Compound	Symmetry	Case	observed	Method	Result
Zr₂PSe₂	R3̄m	-	-	r2SCAN+rVV10	V/N 22.4 Å3/atom
rutile GeO2	P42/mnm	-	volume = 9.20 Å³/atom (diffraction)	r2SCANh	V/N 9.2 Å3/atom
PrNiSi₂	Cmcm	-	-	DFT-PBEsol	shear modulus G 74 GPa; elastic modulus 186 GPa
Ta₆Nb₃Te₂S₃	P2₁/m	-	-	DFT-HSE06	calculated band gap 0.00 eV
anti-NiAs-type niobium nitride	-	-	NbN (NaCl type, Fm-3m): density = 8.4 g/cm³, cohesive energy = 7.405 eV per atom	DFT-r2SCAN	mass per unit volume 8.33 g/cm^3; energy of cohesion 6.92 eV/atom; total density of states (TDOS) at EF 0.172 per eV per atom
ordered Cd₀.₂Zn₀.₈Se	I4̄m2	-	-	r2SCAN with spin-orbit coupling	linear spin-splitting coefficient at the conduction band minimum (r2SCAN) 0.01 eV Å; proportion of Rashba-type spin texture at the CB edge calculated with r²SCAN 0.00 %; valley splitting at the valence band maximum (r2SCAN) 0.000 meV
Co8SbO4(PO4)3F4	P1	-	-	r2SCAN+U	V/N 11.6 Å3/atom
Ti₃PdZn₂	P4mm	-	-	r2SCAN+rVV10	shear modulus G 63 GPa; elastic modulus 165 GPa
CuCdAlS₃	Cm	-	-	the study of doping limits (r2SCAN+rVV10, against HSE06's band edges)	EC − EF at the n-type doping limit 0.59 eV; p-type doping limit relative to the valence band maximum -0.07 eV
Ta₃O₆N	Cm	neutral tantalum vacancy (V_Ta)	-	DFT-r2SCAN	vacancy-induced Δμ_tot 1 Bohr magnetons
Sm₃RuGa₃	Cmcm	-	-	r2SCAN+rVV10	V/N 22.1 Å3/atom
Li3Ba2MgSb4	P-4m2	-	-	r2SCAN+rVV10	shear modulus G 28 GPa; elastic modulus 69 GPa
BaPbI₄	C2/m	(100) surface	-	r2SCAN+rVV10	electron affinity χ from a semilocal functional 3.65 eV; semilocal IP 6.54 eV
Mg7Tl5	C2/m	(001) surface	-	r2SCAN+rVV10	surface energy σ 0.56 J/m²
BaRh₆Si₄	P6̄m2	-	-	DFT-r2SCAN	average surface energy γ_avg of the Wulff particle 1.59 J/m²; area fraction of the dominant facet family in the Wulff shape 47 %; ECS flatness 1; elongation of the equilibrium crystal shape 1.08; sphericity of the Wulff shape 0.96; formation energy ΔEf for a 5 nm crystallite -0.646 eV/atom
AlHf3N2	P63/mmc	-	-	DFT-r2SCAN	elongation of the equilibrium crystal shape 1.28; ECS flatness 1; area fraction of the dominant facet family in the Wulff shape 48 %; average surface energy γ_avg of the Wulff particle 1.966 J/m²; formation energy ΔEf for a 5 nm crystallite -1.186 eV/atom; sphericity of the Wulff shape 0.93